Calculated properties

| crystal | symmetry | measured | method | result |
|---|---|---|---|---|
| BaMnF4 | Cmc21 | ordered moment 4.8 μB (for Mn, neutron diffraction) | r2SCAN+U | maximum atomic magnetic moment μ_max 4.20 Bohr magnetons; magnetization 0.00 T; min(E_non-FM) − EFM -15 meV per magnetic atom |
| Co(ClO₂)Cl₂ | Cmcm | - | r2SCAN+U | maximum atomic magnetic moment μ_max 2.64 Bohr magnetons; magnetization 0.00 T; min(E_non-FM) − EFM -20 meV per magnetic atom |
| Sc₃Fe₄Ge₄ | Immm | - | DFT (r2SCAN) | maximum atomic magnetic moment μ_max 2.55 Bohr magnetons; magnetization 0.00 T; unsigned degree of spin polarisation at EF 0.0 %; min(E_non-FM) − EFM -50 meV per magnetic atom |
| Fe(OH)Cl | Pmc2₁ | - | DFT (PBE) | maximum atomic magnetic moment μ_max 3.37 Bohr magnetons; magnetization 0.00 T; min(E_non-FM) − EFM -7 meV per magnetic atom |